DFT results

revPBE run on ordered KCl0.5Br0.5 (space group P4/mmm) (remark: doubtful: it includes the strain energy of another functional's geometry) finished: formation energy = -1.75 eV per atom
PBE run on FeCoPtNi (space group Pmmm) finished: formation energy = -0.15 eV per atom
PBEsol run on AlB2-type B2Ta (space group P6/mmm) finished: formation energy = -0.70 eV per atom; vs experiment: formation enthalpy = -189 kJ/mol (at 298 K, by fluorine bomb calorimetry)
SCAN run on Ge2O8PbSi (space group P2) (remark: doubtful: it includes the strain energy of another functional's geometry) finished: formation energy = -1.79 eV per atom
PBE+U run on Cr2F5O (space group C2) finished: formation energy = -2.73 eV per atom
SCAN run on O6Pb2SnTi (space group P4/mmm) finished: formation energy = -2.09 eV per atom
PBE run on B5Co3Ta2Zr (space group P6_3/mmc) finished: formation energy = -0.34 eV per atom
PBE run on MoSi2-type AlAu2 (remark: doubtful: it includes the strain energy of another functional's geometry) finished: formation energy = -0.34 eV per atom; vs experiment: AlAu2 (phase not stated): formation enthalpy = -25 kcal/mol (298 K)
SevenNet-l3i5 (machine-learned potential) run on AuHgPd2 (space group Fm-3m) finished: formation energy = -0.15 eV per atom
LDA run on O7SSi2Zr2 (space group Cm) (remark: doubtful: it includes the strain energy of another functional's geometry) finished: formation energy = -3.12 eV per atom
PBE run on In3N6Sc2Y (space group Cm) (remark: doubtful: it includes the strain energy of another functional's geometry) finished: formation energy = -0.90 eV per atom
PBE run on Sn2GeC (space group P-4m2) finished: formation energy = 0.63 eV per atom